| compound | symmetry | case | functional | remark | computed E_gap [eV] | experimental value |
|---|---|---|---|---|---|---|
| ordered Cd₀.₈Zn₀.₂S₀.₂Te₀.₈ | R3m, No. 160 | - | GW (G0W0@r2SCAN) | - | 1.24 | - |
| Nb4Co3Ni3Ti2 | Pm | - | HSE06 | - | 0.00 | - |
| Ba₃C | Cmme, No. 67 | - | r2SCAN | - | 0.00 | - |
| Rh₂FeHf₃ | P4/mmm, No. 123 | +1.2% biaxial strain in the (001) plane | AM05 | - | 0.00 | - |
| ordered Ir₂Mg₀.₅Zn₀.₅Ti | I4/mmm, No. 139 | - | HSE06 | - | 0.00 | - |
| CdHgV2O6 | P1 | P1 order with 100% unlike pairs | HSE06 | - | 1.43 | - |
| Pb₂ScNaO₆ | R3, No. 146 | - | WC | - | 1.02 | - |
| NiAs-type niobium monosulfide | - | +3% uniaxial strain along [1-100], other dimensions held | PBEsol | - | 0.00 | - |
| Al₂In | I4/mmm, No. 139 | - | HSE06 | doubtful: it relaxed to a cell whose proportions differ from the given one's by over 8% | 0.00 | - |
| C₅H₄N₂O₂ | P2₁/m, No. 11 | at 2 GPa | HSE06+D3(BJ) | - | 4.28 | - |
| Ga₃B₅N₆As₂ | Pmm2, No. 25 | on the lattice of Al3B5N6As2 | rev-vdW-DF2 | - | 0.00 | - |
| Ga₃LuC₃ | Cc, No. 9 | - | HSE06 | - | 0.96 | - |
| triuranium octoxide | Cmmm, No. 65 | +1.5% biaxial strain in the (010) plane | MS1 | doubtful | 0.00 | U3O8 (Amm2): band gap = 1.89 eV (film, UV-vis spectroscopy) |
| SnCdNaKS₄ | I-4, No. 82 | +2.25% shear strain between [100] and [001] | PBEsol | - | 1.91 | - |
| Tl₂ScYSe₄ | P-1, No. 2 | P2/m order | SOGGA11 | - | 0.60 | - |
| TiCaF₅ | C2/c, No. 15 | - | HSE06 | - | 3.30 | - |